| formula | symmetry | case | method | remark | result | lab value |
|---|---|---|---|---|---|---|
| Al6Ti7 | #166 | (10-11)-oriented surface | r²SCAN | - | work function φ 4.0 eV | - |
| ordered In0.125Ga0.875N | #8 | - | r²SCAN | - | calculated band-gap energy 1.8 eV | - |
| GeNi2Sr | #194 | - | r²SCAN+rVV10 | - | shear modulus 38 GPa; E-modulus 98 GPa | - |
| Rh3Y7 | #186 | - | r²SCAN | - | enthalpy of formation -0.6 eV per atom | - |
| O4PbZr | #13 | - | DD-RSH-CAM with spin-orbit coupling | - | calculated band-gap energy 4.1 eV | - |
| Cu3S2Se2Ta | #35 | (010)-oriented surface | r²SCAN | - | surface energy per unit area 0.6 J/m² | - |
| B36CGe9Mg3 | #160 | - | GGA-PBEsol | - | minimum principal converse piezoelectric coefficient d with the field along the polar axis -0.7 pC/N; k²_max (thickness-shear mode) 2.1 %; largest thin-film transverse piezoelectric coefficient e31,f 0.28 C/m²; (e31,f²/ε)_max 0.3 GPa | - |
| Ga5GeRu6 | #164 | - | r²SCAN | - | volume 13 A^3/atom | - |
| β-La2WO6 | P212121 | - | r²SCAN | - | volume 14 A^3/atom | La2WO6 (Pmn21): volume = 15.04 Å³/atom (298 K, diffraction) |
| Mg5O6Zn | #12 | (10-1)-oriented surface | r²SCAN+U | - | valence band maximum below the vacuum level 5.0 eV | - |
| GaNiTb | #62 | - | isotropic Eliashberg theory in r²SCAN | - | isotropic Eliashberg Tc (r2SCAN) 1.4 K | - |
| Ag2BaTe4Tl | #107 | - | r²SCAN+rVV10 | - | net magnetization 0.0 Bohr magnetons per atom | - |
| ClSSc | #59 | - | HSE | - | calculated band-gap energy 3.1 eV | - |
| Bi3Cd2PSn2 | #5 | - | r²SCAN+rVV10, harmonic | - | frequency of the lowest-lying optic mode at the Brillouin-zone centre (r²SCAN, imaginary taken as negative) 21 cm^-1; highest q = 0 phonon frequency from the analytic part of the r2SCAN dynamical matrix 303 cm^-1; lowest phonon frequency at cell-doubling wave vectors from r2SCAN (negative values denote imaginary modes) 18 cm^-1; highest frequency in the r²SCAN phonon dispersion 309 cm^-1; r²SCAN mean phonon frequency 116 cm^-1; upper-to-lower edge frequency ratio of the lowest phonon band gap (r2SCAN, 1 if no gap) 1.12 | - |
| Os12P7Sc2 | #174 | - | isotropic Eliashberg theory in r²SCAN | - | isotropic Eliashberg Tc (r2SCAN) 1.3 K | - |
| Ti4NbN4 | I4/m | - | r²SCAN | - | volume 11 A^3/atom | - |
| BaNb4O6 | P4/mmm | - | r²SCAN, intrinsic part, bands filled at 300 K | - | unconventional spin Hall conductivity (r²SCAN, spin polarisation along the spin flow) 4 ħ/e S/cm; intrinsic spin Hall conductivity calculated with r²SCAN -57 ħ/e S/cm | - |
| Cu3Ga3Se8Si | #81 | - | HSE | - | enthalpy of formation -0.6 eV per atom | - |
| Ge3La6N2 | #139 | - | r²SCAN | - | enthalpy of formation -1.1 eV per atom | - |
| Sb3Se6Si | #146 | - | r²SCAN | - | hyperbolic bandwidth 0.00 eV; chroma 3; perceptual lightness L* 72; red–green coordinate a* 1; colour coordinate b* -3; minimum ħω_p over polarizations 1.88 eV | - |
| NiSi3P4 | I-42m | - | r²SCAN+rVV10 | - | maximum phonon frequency ω_max at the Gamma point (no NAC) 511 cm^-1; wavenumber of the most intense infrared absorption band 505 cm^-1; strongest IR peak intensity normalized to the sum of all IR intensities 35 %; maximum IR mode intensity 916 km/mol per formula unit; total IR intensity per unit volume 19.02 km/mol per Å³ | - |
| Ge2Te3 | #162 | temperature: 300 | HSE06+D3 | without scattering by electrons | lattice thermal conductivity (LTC) along the highest-LTC direction, HSE06-BTE, 300 K 2.13 W/(m·K); average lattice thermal conductivity without isotope scattering at 300 K from the Boltzmann transport equation using HSE06 1.96 W/(m·K); κ_lat (a axis, 300 K, HSE06 BTE) 2.13 W/(m·K); phononic thermal conductivity κph parallel to the crystallographic b axis at 300 K from the BTE at the HSE06 level 2.13 W/(m·K); c-axis lattice thermal conductivity at 300 K from the Boltzmann transport equation with HSE06 1.55 W/(m·K) | - |
| NbBO4 | I41/amd | - | the Bethe-Salpeter equation (on r²SCAN's bands, from G0W0's gap) | - | calculated optical gap (first bright exciton, based on the G₀W₀ band gap) 3.87 eV | - |
| Pd3SbSn2 | #63 | - | r²SCAN+rVV10 | - | compression modulus 124 GPa | - |
| Mg3Se2S | Cc | - | TASK | - | excess of the minimum direct energy gap over Eg (DFT, TASK functional) 0.03 eV | - |
| chalcopyrite MgSnAs2 | I-42d | temperature: 300 | GGA-PBEsol | - | κL in the highest-conductivity direction (BTE, PBEsol, 300 K) 9.29 W/(m·K); average κL at 300 K without isotope scattering (PBEsol, phonon BTE) 8.98 W/(m·K); relative contribution of four-phonon processes to the scattering of heat-carrying modes at 300 K, from the Boltzmann transport equation with the PBEsol functional 13.1 %; thermal-conductivity-weighted median phonon mean free path Λ50 at 300 K (Boltzmann transport, PBEsol) 210.7 nm; κL along a at 300 K (PBEsol, phonon BTE) 8.63 W/(m·K); BTE-calculated LTC parallel to the b axis at 300 K using the PBEsol functional 8.63 W/(m·K) | - |
| O12Sb5Tm3 | #217 | - | at 0 K, r²SCAN | - | largest component of the clamped Pockels tensor 2.99 pm/V; max. n³r^S/ε (ε parallel to the field) 1.69 pm/V; maximum clamped electro-optic figure of merit n³r 30.3 pm/V | - |
| CoNd2S | #63 | - | r²SCAN | - | compression modulus 69 GPa | - |
| Cu2GeS2Te | #44 | - | r²SCAN | - | net magnetization 0.0 Bohr magnetons per atom | - |
| BNbTa | #63 | (001)-oriented surface | r²SCAN+rVV10 | - | surface energy per unit area 3.3 J/m² | - |
| orthorhombic Bi2Se3 | #62 | - | HSE | - | calculated minimum direct band gap 1.53 eV | Bi2Se3 (rhombohedral, R-3m): band gap = 0.3 eV (single crystal) |
| fresnoite (Ba2O8Si2Ti) | - | - | r²SCAN+U, for one domain at 0 K | - | unsigned longitudinal piezoelectric modulus d in the c direction 7.6 pC/N | - |